First-principles data

In the lab, bulk Mg2Ge (Fm-3m) shows a smallest direct gap of 1.64 eV. At the r²SCAN level, antifluorite magnesium germanide(1 1 1) surface (Fm-3m) (7.4 Å thick) shows a calculated minimum direct band gap of 1.220 eV. At the GGA-PBEsol level, Ag<sub>2</sub>CdSiS<sub>3</sub>Se(0 1 0) surface (Cm) (11.7 Å thick) shows a calculated minimum direct band gap of 1.412 eV. According to GGA-PBEsol, Sr<sub>2</sub>AgO<sub>2</sub>Br (R-3m) has a calculated minimum direct band gap of 3.029 eV. According to HSE12s, the (110) surface of SrCaHgAs2 (Cmc21) (12.7 Å film) has a calculated minimum direct band gap of 1.054 eV. At the HISS+SOC level, ordered Hg<sub>0.75</sub>Zn<sub>0.25</sub>S (Cm) shows a calculated minimum direct band gap of 1.301 eV and a hole eff. mass (directional harmonic avg.) of 0.300 m_e. At the DFT-LDA level, ordered HgSe<sub>0.5</sub>Te<sub>0.5</sub>(1 0 0) surface (Pmn2<sub>1</sub>) (9.0 Å thick) shows a calculated minimum direct band gap of 0.616 eV. According to HISS, Ti<sub>3</sub>Pt<sub>2</sub>NiSi<sub>3</sub> (Imm2) has a calculated minimum direct band gap of 1.421 eV and a hole eff. mass (directional harmonic avg.) of 0.816 m_e. Experiment gives bulk PbVO3Cl (Pnma) a band gap of 2.25 eV (powder, diffuse reflectance). According to HISS+SOC, PbVO<sub>3</sub>Cl(0 0 1) surface (Pnma) (10.7 Å thick) has a calculated minimum direct band gap of 3.475 eV. According to PBEsol+D3, Rb<sub>2</sub>CdF<sub>4</sub> (I4/mmm) has a calculated minimum direct band gap of 4.733 eV. At the HISS level, CaCuBi(0 1 0) surface (Pnma) (9.2 Å thick) shows a calculated minimum direct band gap of 0.431 eV. At the HSE level, the (11-20) surface of NaGeP (P63mc) (7.2 Å film) shows a calculated minimum direct band gap of 1.176 eV. At the GGA-PBEsol level, RbMgAgTe<sub>2</sub>(1 0 0) surface (I-4m2) (13.4 Å thick) (remark: doubtful: the cells may differ in a second way, such as a distortion that only some of them made, so their differences needn't come from the stated change) shows a calculated minimum direct band gap of 1.457 eV.